ordered Cd0.75Zn0.25Se (Pmc2_1) by HSE06@PBE -> theoretical band gap 1.56 eV
BaBrI (F-43m), under an applied pressure of 4 GPa by DFT-PBE -> theoretical band gap 4.05 eV [experiment: BaBrI (Pnma) at ambient pressure: optical gap 5.3 eV (78 K)]
Zn2MgO3 (P-3m1), +3% biaxial strain parallel to (0001) by DFT-PBEsol -> theoretical band gap 1.66 eV [experiment: Zn2MgO3 (alloy, P63mc): band gap 3.99 eV (film, optical transmission)]
ordered Hf0.5Zr0.5S2, free-standing 2D crystal, ε_biax = +1.5% in plane by PW91 -> theoretical band gap 1.36 eV
ScFeLa2O6 (P4/mmm), under an applied pressure of 20 GPa by DFT-PBE -> theoretical band gap 0.00 eV
ZnMgSbI (P3m1) by r2SCAN+D3(BJ) (remark: doubtful: so small a gap may close between the k-points) -> theoretical band gap 0.09 eV
Sn3TiSe8 (P-3m1), uniaxial strain ε = +1% along [1-100] by DFT (LDA) -> theoretical band gap 0.00 eV
ordered As2S1.5Se1.5, free-standing 2D crystal, ε_biax = +2% in plane by HSE06@PBE -> theoretical band gap 1.34 eV